Calculated properties

With SCAN, we obtain for an atomically thin sheet of Ga1 In3 S4 [Cm, #8] (2-layer stack) (remark: doubtful) an electron affinity of 4.8 eV.
Calculations on a sheet of WMoS4 [Cm] (1 layer) with LAK yield an electron affinity of 4.1 eV.
Calculations on the (111) surface of antifluorite Mg2Sn [Fm-3m] (15.6 Å film) with r²SCAN yield an electron affinity of 2.9 eV.
Calculations on the (110) surface of Cl1 K1 (thickness t = 11.3 Å) with GGA-PBE yield an electron affinity of 1.5 eV. As measured, Cl1 K1 (Fm-3m) has an electron affinity of 0.413 eV.
With GGA-PBEsol, we obtain for a (101) film of ZnGa2S4 (about 9 Å thick (on the ordered crystal's own axes)) an electron affinity of 4.2 eV.
Calculations on an atomically thin sheet of Bi2 Mn1 S2 Te2 [R3m, #160] (1L) with DFT-LDA (remark: doubtful) yield an electron affinity of 4.5 eV.
With GGA-PBEsol, we obtain for a thin film exposing the (0001) face of N4 Si3 (ca. 7 Å thick, outermost nitrogen exchanged for arsenic) an electron affinity of 4.2 eV.
With PBE0@PBE, we obtain for an atomically thin sheet of tungstenite (WS2) [P6_3/mmc, #194] (2-layer stack) an electron affinity of 3.3 eV. When WS2 (R3m) is measured, the electron affinity is 3.62 eV (film, 1 layer, inverse photoemission with UPS).
With GGA-PBE, we obtain for the (001) surface of Cs1 F2 N2 Re1 [C2/c, #15] (thickness t = 9.2 Å) an electron affinity of 3.5 eV.
Calculations on the (11-20) surface of Al2 As1 Ga1 P2 [P3m1, #156] (thickness t = 3.9 Å) with PBE0@PBE yield an electron affinity of 3.1 eV.
With GGA-PBE, we obtain for the (010) surface of Al4 As3 Sb1 [Cm, #8] (thickness t = 8.3 Å) an electron affinity of 4.2 eV.
With DFT-LDA, we obtain for the (010) surface of alpha-V2O5 [Pmmn, #59] (thickness t = 11.5 Å) an electron affinity of 5.8 eV. In experiments on V2O5 (Pmmn), the electron affinity is 6.46 eV.